hexagonal MnCoGe / r2SCAN+SOC / density of states within about 0.2 eV of the Fermi energy: 0.396 states/eV per atom / maximum atom-resolved spin moment: 3.604 μB / largest absolute orbital contribution to an atom's magnetic moment: 0.024 μB [experiment: ordered moment 2.4 μB (hexagonal Ni2In-type, for Mn, NMR)]
BaPb2SrO4 (P4/mmm) / SevenNet-l3i5 (machine-learned potential) / volume: 19.1 Å^3/atom